r²SCAN predicts that monoclinic KO3Cl in P21/m has a unit cell dimension a of 4.656 Å, a lattice constant b of 5.569 Å, a c-axis length of 6.902 Å, a mass density of 2.390 g cm⁻³, a mean nearest-neighbor separation of 1.752 Å and an angle between the a and c axes of the conventional cell of 107.9 deg. Experiment gives it a = 4.657, b = 5.591, c = 7.099 Å (single crystal, single-crystal X-ray diffraction, on the paper's own axes) and a density of 2320 kg/m³, or 2.32 g/cm³ (298 K). PBE gives Ba2TiRuO6 in P4/mmm a unit cell dimension a of 4.005 Å and a c-axis length of 8.090 Å. PBE gives a N substitutional on O ($\mathrm{N_{O}}$) in tetragonal LaOH in P4/nmm, no. 129 (6.25% N doping) a unit cell dimension a of 8.110 Å, a c-axis length of 5.701 Å, an avg. dopant–NN distance (4 neighbors) of 2.466 Å and a change in average atomic volume of 0.381 %. PBEsol gives rock salt hafnium nitride in Fm-3m, no. 225 a unit cell dimension a of 4.490 Å, a mass density of 14.12 g cm⁻³, a mean nearest-neighbor separation of 2.245 Å and a minimum interatomic distance of 2.245 Å. In the lab, it shows a = 4.51 Å (cubic, combustion-synthesized powder) and a density of 13.8 g/cm³ (cubic, 298 K).